First-principles data

rigid-ion Morse (force field) predicts that MgZnO2 (Pm) (-2% biaxial strain in the (010) plane) has a strain energy of 3.374 meV atom⁻¹ and a mean in-plane stress (negative in compression) of -2.091 GPa.
AM05 predicts that Mo3ReS8 (Pmm2) has a DOS near EF (about ±0.4 eV) of 0.240 states/eV per atom.
r²SCAN predicts that DyAgO2 (I4_1/amd) has a calculated bandgap energy of 0.00 eV.
MACE-MPA-0 (machine-learned potential) predicts that MnS2 (manganese disulfide) (Pa-3) has a relative total energy (Pnnm phase taken as zero) of 35.69 meV atom⁻¹.
DFT-LDA gives CuZn7C2 (P4/mmm) (on the lattice of CuMn7C2) (remark: doubtful) a total density of states (TDOS) at EF of 0.318 states/eV per atom.
GGA-PBEsol gives TiWGe2Si2 (Amm2) a DOS near EF (about ±0.2 eV) of 0.383 states/eV per atom.
SevenNet-l3i5 (machine-learned potential) predicts that PdMn2 (P-3m1) (remark: without LO-TO splitting) has a highest optical phonon frequency at Γ of 429 cm-1.
HSE06@PBE gives PbF2 (lead fluoride) (P4_12_12) a calculated bandgap energy of 5.45 eV. In experiments on PbF2 (CaF2 type, Fm-3m), the band gap is 5.0 eV (approximate).
PBE+D3(BJ) predicts that MoW3Te8 (Pm) (-1.2% uniaxial strain along [100]) has an a of 6.209 angstrom, a b-axis lattice constant of 3.497 angstrom, a lattice parameter c of 13.55 angstrom, a density ρ of 9.424 g/cm^3, a ⟨dNN⟩ of 2.742 angstrom and a minimum distance from Te to its nearest neighbors of 2.710 angstrom.
PW91 gives wurtzite gallium antimonide (-1.5% [11-20] uniaxial strain, lateral dimensions fixed) a calculated bandgap energy of 0.00 eV. Experiment gives GaSb (P63mc) a band gap of 0.84 eV (nanostructure, monochromated valence EELS onset).
GGA-PBE gives LiGeNbO5 (Pnma) (uniaxial [100] strain of -1.5%) a maximum first-shell bond length around oxygen of 1.903 angstrom and a mean transverse normal strain of 0.395 %.
SevenNet-l3i5 (machine-learned potential) gives ZrAg2PbTe4 (Cmm2) a mean atomic volume of 36.3 Å^3/atom.
MACE-MPA-0 (machine-learned potential) predicts that K2PdF4 (I4/mmm) (remark: without LO-TO splitting) has a highest optical phonon frequency at Γ of 448 cm-1.
r²SCAN gives B2 IrAl (Pm-3m) a mean Fermi speed of 5.045 10⁵ m/s, a direction-averaged Drude plasma frequency of 4.349 eV and a direction-averaged ρλ of 24.10 10⁻¹⁶ Ω m².
GGA-PBE predicts that PbCd2ZnSe4 (P3m1) (at 4.5 GPa) has an a of 4.148 angstrom, a lattice parameter c of 14.86 angstrom, a density ρ of 6.099 g/cm^3, a ⟨dNN⟩ of 2.573 angstrom, a minimum distance from Zn to its nearest neighbors of 2.455 angstrom and a maximum first-shell bond length around zinc of 2.476 angstrom.
GLLB-SC predicts that a 2D sheet of ReMo2NbS8 (biaxially strained in plane by +3%) has a calculated bandgap energy of 1.00 eV.
MACE-MPA-0 (machine-learned potential) gives SnZrBa2Se6 (P4/mmm) (remark: without LO-TO splitting) a highest optical phonon frequency at Γ of 183 cm-1.
MACE-MPA-0 (machine-learned potential) gives CdCoB2 (Amm2) (remark: without LO-TO splitting) a highest optical phonon frequency at Γ of 1092 cm-1.
PET-OMat-S (machine-learned potential) gives ordered CoGe0.25Si0.75 (R3) an enthalpy of formation of -0.49 eV per atom.
AM05 predicts that rock-salt ZrN (Fm-3m) has a mean atomic volume of 11.8 Å^3/atom. When it is measured, the volume is 11.99 Å³/atom (diffraction).
GGA-PBE gives W2CoNi (P4/mmm) (remark: not the ground state; doubtful) a mean Fermi speed of 2.815 10⁵ m/s.
GGA-PBEsol predicts that Al2BiScO6 (I-42m) (in the unit cell of ScLuAl2O6) has a calculated bandgap energy of 2.73 eV.
r²SCAN predicts that ordered PdNiGe0.5Si1.5 (Pm) (biaxially strained by +1.5% in the (010) plane) has a mean atomic volume of 13.9 Å^3/atom.
HSE predicts that Na5RbS6 (Amm2) (biaxially strained by -1.5% in the (010) plane) has a calculated direct band gap of 2.892 eV.